Computed values

hexagonal diamond Si [P6₃/mmc] (-0.5% uniaxial strain along [0001]) was studied in HSE12, where its V/N equals 19.9 Å3/atom. Experimentally, unstrained Si (Fd-3m) has a volume of 20.02 Å³/atom (298 K, diffraction).
Within r2SCAN meta-GGA, orthorhombic VInO₄ (-1.5% biaxial strain in the (100) plane) (remark: without LO-TO splitting) is found to have a maximum zone-center phonon frequency (no LO-TO splitting) of 946 cm^-1. When unstrained VInO4 (Cmcm) is measured, the highest zone-centre phonon is 918 cm⁻¹ (Raman).
NbSr₂O₄ [I4/mmm] (at 10 GPa) was studied in DFT (PBEsol), where its frequency of the lowest Γ-point optical mode (negative values denote imaginary frequencies) equals 111.3 cm^-1.
Rb₂FrI₂Br [Cm] was studied in r2SCAN meta-GGA, where its V/N equals 51.0 Å3/atom.
Sn₅SSe₂Te₂ [R3m] was studied in TASK (remark: doubtful: so small a gap may close between the k-points), where its calculated band-gap energy equals 0.05 eV.
TiNi2 [Cmcm] (-1% uniaxial strain along [010]) was studied in r2SCAN meta-GGA (remark: without LO-TO splitting), where its maximum zone-center phonon frequency (no LO-TO splitting) equals 292 cm^-1.
Within DFT (PBEsol), MoRu3Si2 [P4/mmm] is found to have a ρλ along the c-axis of 29.54 10⁻¹⁶ Ω m².
Zr4SnC2Se [P-6m2] was studied in r2SCAN meta-GGA, where its lattice parameter a equals 3.431 Å, its lattice constant c equals 13.61 Å, its ρ_calc equals 7.024 g/cc and its nearest-neighbor distance averaged over all atoms equals 2.483 Å.
Fe₈SbAs₂P [Imm2] was studied in r2SCAN meta-GGA (remark: doubtful), where its compression modulus equals 111 GPa.
BiAlO₄ [Cmmm] was studied in RPA@r²SCAN, where its heat of formation equals -1.86 eV/atom.
AlGaB₂Sb₄ [Amm2] was studied in r2SCAN meta-GGA, where its V/N equals 23.4 Å3/atom.
inverse spinel SnCd₂O₄ [Imma] was studied in DFT (PBEsol), where its V/N equals 13.9 Å3/atom. In experiments on SnCd2O4 (Pbam), the volume is 12.51 Å³/atom (diffraction).
Within PET-OMat-S (machine-learned potential), In4GaN5 [I-4] (remark: without LO-TO splitting) is found to have a maximum zone-center phonon frequency (no LO-TO splitting) of 571 cm^-1.
SrCaSc4O8 [F-43m] (+2.25% biaxial strain in the (110) plane, other dimensions held) was studied in HSE06 hybrid DFT, where its frequency of the lowest Γ-point optical mode (negative values denote imaginary frequencies) equals 151.5 cm^-1.
Mg3Rh2PdIn3 [P-62m] was studied in DFT (PBEsol), where its V/N equals 17.4 Å3/atom.
Sn₇InNi₄ [P4̄3m] was studied in DFT (PBEsol), where its compression modulus equals 95 GPa.
Within PBEsol0, Al₂In₃P₂As₃ [R3m] is found to have a calculated band-gap energy of 2.12 eV.
AgSr₂LiO₄ [P4/mmm] (+1.5% uniaxial strain along [001]) was studied in rVV10 (remark: without LO-TO splitting), where its maximum zone-center phonon frequency (no LO-TO splitting) equals 547 cm^-1.
WCa₃O₆ [C2/m] (+1.5% uniaxial strain along [100]) was studied in DFT (PBEsol), where its strain energy equals 1.694 meV/atom and its longitudinal stress in uniaxial tension (+) or compression (−) equals 2.784 GPa.
Within r²SCAN+D3(BJ)-ATM, AlInO₃ [R3̄] is found to have an electron effective mass of 0.30 m₀.
Within SevenNet-0 (machine-learned potential), Y2Ir2Ga [Immm] (remark: without LO-TO splitting) is found to have a maximum zone-center phonon frequency (no LO-TO splitting) of 190 cm^-1.
BiSbO₄ [I4₁/a] was studied in SG4 (remark: without LO-TO splitting), where its maximum zone-center phonon frequency (no LO-TO splitting) equals 690 cm^-1. When BiSbO4 (C2/c) is measured, the highest zone-centre phonon is 783 cm⁻¹ (powder, Raman).
Within r2SCAN meta-GGA, PdMoSe₄ [P2₁/c] is found to have a V/N of 19.6 Å3/atom.
CuAgGeS2Te [Cm] (+1.5% biaxial strain in the (010) plane) was studied in N12, where its V/N equals 22.9 Å3/atom.